{"formula": "beta-NiAl", "expt.": "volume = 11.96 Å³/atom (diffraction)", "xc": "DFT-PBEsol", "cell volume per atom [Å³/atom]": 11.7}
{"formula": "rock-salt TiC", "sg": "Fm-3m", "expt.": "volume = 10.13 Å³/atom (diffraction)", "xc": "PET-OMATPES (a learned potential that was trained on r²SCAN), at its own relaxed structure and not DFT's", "cell volume per atom [Å³/atom]": 10.2}